Calculated properties

| compound | space group | case | method | remark | result | experiment |
|---|---|---|---|---|---|---|
| SrMoO4 | P4/nbm | - | r²SCAN | - | mean atomic volume 15 Å³/atom | SrMoO4 (I41/a): volume = 14.71 Å³/atom (diffraction) |
| CN3Ti4 | Pmmm | at the lattice parameters of Hf4CN3 | PBEsol | - | computed energy gap 0.0 eV | - |
| Ta4GaC2P | P-6m2 | - | r²SCAN | - | E_form -0.7 eV per atom | - |
| CaF2 | Fm-3m | - | PBEsol | doubtful: two programs disagree under PBEsol | mean κ_lat (T = 300 K) 9.528 W/m-K; average lattice thermal conductivity of the isotopically pure crystal at 300 K 9.575 W/m-K | thermal conductivity = 10 W/(m K) (cubic) |